## NaI in P63/mmc
DD-r2SCANH with spin-orbit coupling results
calculated energy gap: 5.97 eV
measured: NaI (Fm-3m): band gap 5.89 eV

## SnPtSe in R3, (2-1-13) facet
r2SCAN+rVV10 results
remark: may be polar
surface energy γ: 1.39 J m-2

## Cs7Tl6In5 in R3c
r2SCAN+rVV10 results
volume: 48.0 Å³/atom

## Li5Sn2Bi in P4/mmm
r2SCAN+rVV10 results
calculated density: 5.14 g/cc
formation energy ΔE_cp relative to the most competing phases: 39 meV per atom
cohesion energy: 2.64 eV atom⁻¹
density of states at the Fermi energy: 0.19 per eV per atom

## Li₃Sc₇Ge₄Mo₁₂S₄₂ in P1
r²SCAN results
calculated density: 3.63 g/cc
formation energy ΔE_cp relative to the most competing phases: 41 meV per atom
cohesion energy: 4.74 eV atom⁻¹

## TiGe2 in P6222, (11-20) surface
r²SCAN results
work function Φ: 3.97 eV

## terbium metaborate in Pbcn
HSE results
remark: 4f levels left out
calculated energy gap: 7.22 eV

## BiNiO3 in R3
r2SCAN+U results
highest magnetic moment on any atom: 1.67 Bohr magnetons
magnetic polarization J: 0.00 T
energy change from FM to the most stable non-FM ordering: -51 meV per magnetic atom
measured: BiNiO3 (P-1): ordered moment 1.76 μB (for Ni, 5 K, neutron powder diffraction)

## Al₂SbAs in I-42d
HSE results
calculated energy gap: 1.84 eV

## TiGe₇O₁₆ in P2
r²SCAN results
volume: 9.3 Å³/atom

## La2ZnGeC6 in P-6m2, spin-orbit: if heavy
r²SCAN results
300 K resistivity of 8-nm-wide square nanowires from r2SCAN, corrected for spin-orbit interaction where applicable: 40.1 uOhm cm

## Mo₈CrO₂₇ in Ama2
r2SCAN+U, at 0 K, by one route results
P_s: 66.8 μC cm⁻²

## zinc germanium nitride in Pmc2₁, (010) facet
r²SCAN results
E_vac − E_VBM: 5.31 eV

## Mg₁₁Ba₂Tl₂Sb₂F₃₄ in P-1
r²SCAN results
calculated density: 4.50 g/cc
formation energy ΔE_cp relative to the most competing phases: 83 meV per atom
cohesion energy: 4.67 eV atom⁻¹

## Ga₃SiAs₃ in R3, (11-20) facet
r²SCAN results
surface energy γ: 0.89 J m-2

## Nb₄Ti₄Ba₄KRb₃O₂₄ in P3m1
r2SCAN, of the electrons alone, at long wavelengths results
Δn: 0.009
refractive index: 2.198

## Ga2PTe in P-3m1
r²SCAN results
volume: 25.9 Å³/atom

## Zr₅HfN₅ in C2/m
r²SCAN results
r.m.s. velocity on the Fermi surface: 4.65 10⁵ m/s
ω_p,a: 3.46 eV
intraband plasma frequency for b-axis polarisation: 4.47 eV
unscreened plasma frequency along c: 4.74 eV
ω_p,mid/ω_p,min: 1.4

## CoNi₂KO₆ in P1
r2SCAN+U results
bulk modulus: 71 GPa

## MgCd2Sb2 in P42/nmc
r2SCAN+rVV10 results
calculated density: 5.50 g/cc
formation energy ΔE_cp relative to the most competing phases: 21 meV per atom
cohesion energy: 2.20 eV atom⁻¹

## Bi₃PbTl₄ in Im-3m
r²SCAN results
calculated density: 11.10 g/cc
formation energy ΔE_cp relative to the most competing phases: 131 meV per atom
cohesion energy: 2.15 eV atom⁻¹
density of states at the Fermi energy: 0.59 per eV per atom

## GaInCu₂O₄ in P-3m1
HSE06 with spin-orbit coupling where it matters, at 300 K results
electron density-of-states effective mass (HSE06): 0.46 m_e

## CuBe3GaO5 in R3m
r²SCAN results
remark: without LO-TO splitting
ω_max(Γ): 1014 cm^-1

## Ta₂Ca₃O₈ in I4₁/a
r²SCAN results
bulk modulus: 130 GPa